First-principles data

Al3Ru2Ni in P-3m1, #164 by DFT-LDA → mean atomic volume 12.4 Å3/atom
MoTaC2 in P-3m1 by PET-OMat-S (machine-learned potential) → mean atomic volume 11.1 Å3/atom
galena (PbS) by r2SCAN meta-GGA → mean atomic volume 26.6 Å3/atom [measured: volume 26.06 Å³/atom (250 K, diffraction)]
A15 Mo3Si in Pm-3n, #223 by DFT-LDA → mean atomic volume 14.1 Å3/atom [measured: volume 14.61 Å³/atom (diffraction)]
Pt in Fm-3m by GFN1-xTB (tight binding) → mean atomic volume 17.3 Å3/atom [measured: volume 15.09 Å³/atom (diffraction)]
TaN in P-62m, #189, at 6 GPa by r2SCAN meta-GGA → mean atomic volume 11.2 Å3/atom [measured: TaN (P-62m) at ambient pressure: volume 11.34 Å³/atom (diffraction)]
cubic perovskite CdCsF3 in Pm-3m, #221 by r2SCAN meta-GGA → mean atomic volume 17.9 Å3/atom
Ru2YSi2 in I4/mmm, #139 by PET-MAD-S 1.6 (machine-learned potential) → mean atomic volume 16.4 Å3/atom